Computed values

Crystal	Space group	Case	lab value	Functional	Remark	Result
RuNO2F6	Cmmm	-	-	r²SCAN+D3(BJ)	-	lattice constant a 6.835 Å; lattice constant c 5.501 Å; density 3.372 g/cm³; mean distance to the nearest neighbour 1.640 Å
AgCuSc2Se4	I-42m	-	-	GGA-PBEsol	-	volume 24.9 Å³/atom
BaAuSn	P-6m2	-	-	r²SCAN	doubtful: it relaxed to a cell whose proportions differ from the given one's by over 8%	volume 31.5 Å³/atom
AgYGaSn	Pmmm	-	-	MACE-MPA-0 (machine-learned potential)	-	bulk modulus 65 GPa
Ge5Si	P21	-	-	r²SCAN	without LO-TO splitting	top optical phonon 390 cm-1
1T-TiTe2	P-3m1	+0.5% uniaxial strain along [1-100]	unstrained TiTe2 (P-3m1): volume 26.76 Å³/atom (diffraction)	r²SCAN+D3(BJ)	-	volume 27.0 Å³/atom
In5PSb4	R3m	+3% biaxial strain in the (0001) plane	-	r²SCAN+SOC	-	volume 34.7 Å³/atom
MgZn4S3Te2	Imm2	-	-	GGA-PBEsol	-	mean electron mass 0.15 m_e
C2SiGe3	Imm2	-	-	SOGGA11	doubtful: it includes the strain energy of another functional's geometry	energy of formation 0.77 eV/atom
Hf2ZrNi	P4/mmm	-	-	GGA-PBEsol	-	volume 18.5 Å³/atom
Y6Cd2AlIn3	I4mm	-	-	PET-MAD-S 1.6 (machine-learned potential)	-	energy of formation -0.53 eV/atom
Zn3HgW2O8	P1	[001] axis strained by +2.4%, remaining dimensions unchanged	-	GGA-PBEsol	-	static permittivity 21.0